First-principles data

IrPdMg2 (space group Fm-3m) | vdW-DF2 | density of states within about 0.2 eV of the Fermi level: 0.372 states/eV per atom | mean Fermi velocity: 7.200 10⁵ m/s | Drude plasma energy (mean over directions): 5.972 eV | resistivity times mean free path, ρλ (mean over directions): 11.24 10⁻¹⁶ Ω m²
Zr2S3Te (space group P3m1), -1% biaxial strain in the (0001) plane | LAK | density of states within about 0.2 eV of the Fermi level: 0.213 states/eV per atom
Hf3TaN4 (space group P4/mmm), on the lattice of Hf3ZrN4 | WC | density of states within about 0.2 eV of the Fermi level: 0.311 states/eV per atom
HfAuAg2 (space group I4/mmm) | optB88-vdW | density of states within about 0.2 eV of the Fermi level: 0.553 states/eV per atom | mean Fermi velocity: 4.603 10⁵ m/s
Au2Cd3 (space group P-3m1) | PBEsol | density of states within about 0.2 eV of the Fermi level: 0.333 states/eV per atom
Ba2CuSi (space group R3m), lattice parameters set to Ba2PtSi values | r2SCAN | density of states within about 0.2 eV of the Fermi level: 0.656 states/eV per atom | mean Fermi velocity: 3.232 10⁵ m/s | Drude plasma energy (mean over directions): 2.430 eV | Drude plasma energy (in the basal plane): 2.717 eV | Drude plasma energy (along c): 1.716 eV | resistivity times mean free path, ρλ (along c): 57.80 10⁻¹⁶ Ω m²
TiSn2Se6 (space group C2/m), (001) plane strained biaxially by -2% | r2SCAN+rVV10 | density of states within about 0.2 eV of the Fermi level: 0.163 states/eV per atom
ScTa5 (space group Cmmm) | LDA | density of states within about 0.2 eV of the Fermi level: 1.496 states/eV per atom
bcc Nb, uniaxial strain ε = -0.75% along [001] | PBEsol | density of states within about 0.2 eV of the Fermi level: 1.505 states/eV per atom | mean Fermi velocity: 5.676 10⁵ m/s | Drude plasma energy (mean over directions): 9.443 eV | Drude plasma energy (in the basal plane): 9.409 eV | Drude plasma energy (along c): 9.510 eV | resistivity times mean free path, ρλ (mean over directions): 3.830 10⁻¹⁶ Ω m² [expt.: unstrained Nb (Im-3m): plasma energy = 7.21 eV (from infrared Drude fit, optical), plasma energy = 7.91 eV (from infrared Drude fit, optical), product of resistivity and mean free path = 3.7 10⁻¹⁶ Ω m² (the empirical constant of Goodman and Kuhn)]
Mg2Nb2Zr (space group I4/mmm), on the lattice of Mg2Hf2Zr | r2SCAN | density of states within about 0.2 eV of the Fermi level: 1.325 states/eV per atom
In2N (space group R-3m) | LDA | density of states within about 0.2 eV of the Fermi level: 0.261 states/eV per atom
La2PdSi3 (space group Pmm2), (001) plane strained biaxially by +1% | r2SCAN+SOC | density of states within about 0.2 eV of the Fermi level: 0.384 states/eV per atom
KCu4P3 (space group R-3m) | BLYP | density of states within about 0.2 eV of the Fermi level: 0.462 states/eV per atom
CuInSn (space group Ima2) | r2SCAN+rVV10 | density of states within about 0.2 eV of the Fermi level: 0.355 states/eV per atom
Cu3Au-type PtCu3, +3% uniaxial deformation along [110], cell otherwise fixed | rMGGAC (remark: doubtful: the run may have ended in a false, metastable or unconverged electronic or spin state) | density of states within about 0.2 eV of the Fermi level: 0.459 states/eV per atom | mean Fermi velocity: 5.772 10⁵ m/s
NbCo3Si4 (space group R3) | TM | density of states within about 0.2 eV of the Fermi level: 0.850 states/eV per atom